{"compound": "AuLiI2 (gold lithium iodide)", "space_group": "R3m", "method": "PBEsol", "computed band gap Eg [eV]": 0.58}
{"compound": "ordered In0.5Ga0.5S0.375Se0.625", "space_group": "P3m1", "system": "sheared by +4.5% between the [1-100] and [0001] axes", "method": "HSE06@PBE", "remark": "doubtful: the step to a band edge, which was taken from another method's bands, may not hold here", "computed band gap Eg [eV]": 1.21}
{"compound": "In2AlAs3", "space_group": "I-4m2", "method": "PBE0@PBE", "computed band gap Eg [eV]": 1.49}
{"compound": "Ti2IrCu intermetallic", "space_group": "P4/mmm", "method": "vdW-DF-C09", "computed band gap Eg [eV]": 0.00}
{"compound": "ordered In2S2.5Se0.5", "space_group": "C2", "method": "GW (G₀W₀@PBE)", "remark": "doubtful: the step to a band edge, which was taken from another method's bands, may not hold here", "computed band gap Eg [eV]": 0.43}
{"compound": "IrCuAl4 intermetallic", "space_group": "P4/mmm", "method": "revPBE", "computed band gap Eg [eV]": 0.00}
{"compound": "NbTiLaKO6", "space_group": "F-43m", "system": "with the lattice vectors of KLaZrNbO6", "method": "PBEsol", "computed band gap Eg [eV]": 0.00}
{"compound": "h-BN", "space_group": "P63/mmc", "system": "+2% biaxial strain in the (0001) plane, other dimensions held", "method": "HSE06@PBE", "computed band gap Eg [eV]": 4.62, "measured": "unstrained BN (h-BN, P63/mmc): band gap = 6.1 eV"}
{"compound": "Na2O (sodium oxide)", "space_group": "Fm-3m", "system": "(110) plane strained biaxially by +2.4%, remaining dimensions unchanged", "method": "TASK", "computed band gap Eg [eV]": 4.11}
{"compound": "GaN5O14", "space_group": "I-4", "system": "+3% (001) biaxial strain", "method": "HSE06@PBE", "computed band gap Eg [eV]": 3.80}
{"compound": "In4Ga2P3As3", "space_group": "Cm", "system": "-1.5% biaxial strain in the (001) plane", "method": "PBEsol", "computed band gap Eg [eV]": 0.25}
{"compound": "AgNbO3 (silver niobium oxide)", "space_group": "Cmcm", "system": "under uniaxial strain of +1% in the [001] direction, other dimensions fixed", "method": "HSE06@PBE", "computed band gap Eg [eV]": 2.91, "measured": "unstrained AgNbO3 (phase not stated): band gap = 2.86 eV"}
{"compound": "AgScSe2 (silver scandium selenide)", "space_group": "I41/amd", "system": "[110] axis strained uniaxially by +1%", "method": "RPBE", "computed band gap Eg [eV]": 0.27}
{"compound": "Pb2TiSnO6 (lead titanium tin oxide)", "space_group": "Amm2", "method": "GW (G₀W₀@PBE)", "computed band gap Eg [eV]": 3.19}
{"compound": "CuSbS2", "space_group": "R3m", "method": "revTPSS", "computed band gap Eg [eV]": 0.00, "measured": "CuSbS2 (phase not stated): band gap = 1.55 eV (300 K, indirect, optical absorption)"}
{"compound": "CdZnO2", "space_group": "P3m1", "system": "+0.75% biaxial strain in the (0001) plane", "method": "LDA", "computed band gap Eg [eV]": 0.00}
{"compound": "InAl2P3 (indium aluminum phosphide)", "space_group": "P3m1", "system": "-3.6% (0001) biaxial strain", "method": "WC", "computed band gap Eg [eV]": 0.68}
{"compound": "WS2 (tungsten sulfide)", "system": "atomically thin sheet", "method": "HSE06@PBE", "computed band gap Eg [eV]": 2.49}
{"compound": "PbSnP2", "space_group": "P3m1", "method": "r2SCAN", "computed band gap Eg [eV]": 0.65}
{"compound": "SnPt2S6", "space_group": "P-3m1", "method": "PBE", "computed band gap Eg [eV]": 0.29}
{"compound": "Ga2Cs2Br3F3", "space_group": "R3m", "method": "PBE", "computed band gap Eg [eV]": 2.75}
{"compound": "CdZnSe2", "space_group": "P3m1", "method": "B3LYP", "computed band gap Eg [eV]": 1.93, "measured": "CdZnSe2 (alloy, F-43m): band gap = 2.1 eV (experimental value quoted from Adachi's 2009 compilation)"}
{"compound": "BiTiO3 (bismuth titanium oxide)", "space_group": "P4mm", "method": "PBE+U", "computed band gap Eg [eV]": 0.00}
{"compound": "wurtzite ZnTe", "method": "HSE06@PBE", "computed band gap Eg [eV]": 2.25, "measured": "ZnTe (P63mc): band gap = 2.3 eV (nanostructure, micro-photoluminescence of single nanowires at room temperature)"}